Experimentally, KHF2 (I4/mcm) has a bulk modulus of 25.1 GPa (powder). We ran Hartree-Fock on KHF2 (P63/mmc) and found that its B_0 is 21 GPa. In the lab, Sb (R-3m) shows a bulk modulus of 40.43 GPa (298 K, isothermal). We ran r²SCAN+D3(BJ) on Sb (C2/m) and found that its B_0 is 38 GPa. When rhombohedral TaNb₂W₄Mo (R-3m) is calculated with hybrid DFT (HSE06), the B_0 is 268 GPa. When tetragonal NiSiP₂ (P-4m2) is calculated with MACE-MPA-0 (machine-learned potential), the B_0 is 77 GPa. When tetragonal Pd₅Ag₂Te (I4mm) is calculated with hybrid DFT (HSE06), the B_0 is 118 GPa. We ran MACE-MPA-0 (machine-learned potential) on trigonal BaMn₂F₆ (P-31m) and found that its B_0 is 55 GPa. We ran DFT (r2SCAN) on rhombohedral EuCu₂Al (R-3m) and found that its B_0 is 60 GPa. We ran MACE-MPA-0 (machine-learned potential) on In2GaP2As (Cm) and found that its B_0 is 65 GPa. When rhombohedral InGa₃P₂As₂ (R3m) (P = 8 GPa) is calculated with DFT (PBEsol), the B_0 is 105 GPa. When Sc4CoPd2Zn (R-3m) is calculated with DFT (PBEsol), the B_0 is 113 GPa. We ran DFT (r2SCAN) on trigonal AlGaN₂ (P3m1) and found that its B_0 is 205 GPa. When tetragonal YZr₄TiGe₄ (P4/m) is calculated with DFT (PBEsol), the B_0 is 122 GPa. When ZrPt2S2Se4 (Cm) is calculated with PET-OMat-S+D3(BJ) (machine-learned potential), the B_0 is 45 GPa. When Ga2Al4AsP5 (P3m1) is calculated with DFT (PBEsol), the B_0 is 84 GPa. We ran SevenNet-0 (machine-learned potential) on hexagonal ReIr₃ (P6₃/mmc) and found that its B_0 is 321 GPa. When orthorhombic Co₄IrPtNi₂Al₈ (Fmm2) is calculated with MACE-MPA-0 (machine-learned potential), the B_0 is 192 GPa. We ran MACE-MPA-0 (machine-learned potential) on orthorhombic TaZr₃Co₄ (Pmmm) and found that its B_0 is 132 GPa. When orthorhombic Sc₄SiPS₂ (Cmme) is calculated with PET-OMat-S (machine-learned potential), the B_0 is 93 GPa. When trigonal Al₄B₂As₅Sb (P3m1) is calculated with SevenNet-0 (machine-learned potential), the B_0 is 69 GPa. We ran SevenNet-0 (machine-learned potential) on rhombohedral Sc₄SeO₂ (R-3m) (remark: doubtful: it relaxed to a cell whose proportions differ from the given one's by over 8%) and found that its B_0 is 183 GPa. We ran PET-OMat-S (machine-learned potential) on Ru4CuPt3Al8 (I4/mmm) and found that its B_0 is 182 GPa. When YScAl2N4 (R3m) is calculated with SevenNet-l3i5 (machine-learned potential), the B_0 is 193 GPa. We ran DFT (PBEsol) on Ta4VW5 (P4/mmm) and found that its B_0 is 263 GPa. We ran DFT (PBEsol) on tetragonal LaKF₄ (P4/mmm) (keeping the LaAgF₄ lattice) and found that its B_0 is 83 GPa.